DFT results

PNO (Cc, No. 9), ε_biax = +1% in the (001) plane by r2SCAN => cell volume per atom 13 Å3/atom
LiNaSO4 (I-4, No. 82) by MACE-MPA-0 (machine-learned potential) => E_form -2.0 eV/atom
Mo3As2P (P-62c, No. 190) by r2SCAN => electronic DOS in a window of about ±0.4 eV centered on the Fermi energy 0.423 states/eV per atom, maximum phonon frequency at Γ (simulation cell) 367.5 cm-1, excess enthalpy over a mechanical mixture of P-6m2 MoP and P-6m2 MoAs 19.60 meV/atom
CoNi7 (Fm-3m, No. 225) by PBEsol => minimum optical phonon frequency ω_min at the Γ point (imaginary modes negative) 148.5 cm-1
Cs2AuAs (Cmcm, No. 63) by PBEsol (remark: without LO-TO splitting) => highest Γ-point phonon frequency 206 cm-1
Li2PdO3 (C2/m, No. 12) by PBEsol => static dielectric constant 18
InB4PAs4 (I-4, No. 82) by EV93 => computed E_gap 1.4 eV
CaYCo2Ge2 (P-3m1) by PET-OMat-S (machine-learned potential) (remark: doubtful: it relaxed to a cell whose proportions differ from the given one's by over 8%) => Voigt–Reuss–Hill shear modulus 30.73 GPa, Hill Young's modulus EH 81.84 GPa, elastic modulus C11 148.6 GPa, elastic modulus C12 93.92 GPa, elastic modulus C13 53.81 GPa, elastic modulus C33 84.55 GPa
Ba2Rh2Zn (Immm) by PET-OMat-S (machine-learned potential) => K0 40 GPa
Ca3La4O9 (R32, No. 155) by PBEsol => average electron effective mass 0.52 m₀
Al2NP (R3m, No. 160), at 5 GPa by r2SCAN0 => cell volume per atom 14 Å3/atom
cubic InN, +1% uniaxial strain parallel to [110] by r2SCAN => crystal density 6.805 g cm⁻³, average nearest-neighbor distance ⟨dNN⟩ 2.168 Å, shortest N nearest-neighbour distance 2.168 Å, distance from nitrogen to the furthest atom in its first coordination sphere 2.171 Å, mean transverse strain ε_trans -0.324 %; vs observed: unstrained InN (cubic, F-43m): density 6.97 g/cm³ (X-ray)
NiPtPd8Bi2 (C2/m, No. 12), at 4.5 GPa by r2SCAN (remark: without LO-TO splitting) => highest Γ-point phonon frequency 208 cm-1
Hg2InAlF4 (P1) by PBEsol (remark: doubtful) => average electron effective mass 0.49 m₀
AgCd2AlSe4 (I-42m, No. 121) by PBEsol => elastic modulus C13 49.52 GPa, elastic modulus C33 67.03 GPa, elastic modulus C44 23.29 GPa, Poisson's ratio (Hill) 0.364, vL (polycrystal) 3.825 km/s, speed of sound (shear waves, polycrystal) 1.768 km/s
AuAgCu (Imm2, No. 44) by HSE06 => E_form 0.0 eV/atom
PtPd6Au (Fm-3m) by LDA => electronic DOS in a window of about ±0.2 eV centered on the Fermi energy 1.690 states/eV per atom
ScPd2ZnGa2 (P-3m1, No. 164) by PBEsol => cell volume per atom 16 Å3/atom
Ti3Nb3Au2 (R32, No. 155) by HSE06 => electronic DOS in a window of about ±0.2 eV centered on the Fermi energy 0.442 states/eV per atom
Cu3In3SeS5 (P31m) by HSE06 => electronic DOS in a window of about ±0.4 eV centered on the Fermi energy 0.076 states/eV per atom
Li4MgN2 (R-3m, No. 166) by r2SCAN => cell volume per atom 11 Å3/atom
NiPtAl2 (P4/mmm), +1.6% uniaxial strain along [001], other dimensions held by GAM => electronic DOS in a window of about ±0.2 eV centered on the Fermi energy 0.414 states/eV per atom, Fermi-surface average of vF 6.827 10⁵ m/s, strain-induced change in total energy 1.878 meV/atom, σ (uniaxial, tension positive) 2.922 GPa
ordered Lu2Si1.5Ge0.5O7 (Pm, No. 6) by MACE-MPA-0 (machine-learned potential) => minimum optical phonon frequency ω_min at the Γ point (imaginary modes negative) 79.68 cm-1
delta-Sb2Te by rVV10 (remark: without LO-TO splitting) => highest Γ-point phonon frequency 162 cm-1; vs observed: Sb2Te (P-3m1): highest zone-centre phonon 162 cm⁻¹ (film, Raman at room temperature)
orthorhombic GeS (Pnma, No. 62), strained +3% in shear between [010] and [100] by optB88-vdW => minimum optical phonon frequency ω_min at the Γ point (imaginary modes negative) 40.18 cm-1
MgIn2O4 (Imma) by PBEsol => minimum optical phonon frequency ω_min at the Γ point (imaginary modes negative) 106.1 cm-1, average lattice thermal conductivity at room temperature 17.39 W/m-K, orientation-averaged phonon thermal conductivity at room temperature for isotopically pure material 17.47 W/m-K
TaNbCo (Fmmm, No. 69) by PBEsol => ρ(300 K) 40 μΩ·cm
Ta2NbCN2 (Pm) by r2SCAN => λ 0.357, average distance an electron travels between collisions at room temperature 8.255 nm
TaV5W2 (I4/mmm, No. 139) by HISS => cell volume per atom 14 Å3/atom
Y2Pt2Ag (Immm, No. 71) by BEEF-vdW (remark: doubtful: it relaxed to a cell whose proportions differ from the given one's by over 8%) => E_form -0.9 eV/atom
PtZn2 (P-3m1) by r2SCAN => lattice parameter along the a axis 2.832 Å, c-axis length 6.298 Å, crystal density 12.37 g cm⁻³, average nearest-neighbor distance ⟨dNN⟩ 2.647 Å
Sc2MnAgC (P4/mmm) by PBEsol+DMFT => largest lasting magnetic moment of any d shell in the paramagnetic regime 2.506 μB, largest instantaneous d-shell moment m_inst 2.945 μB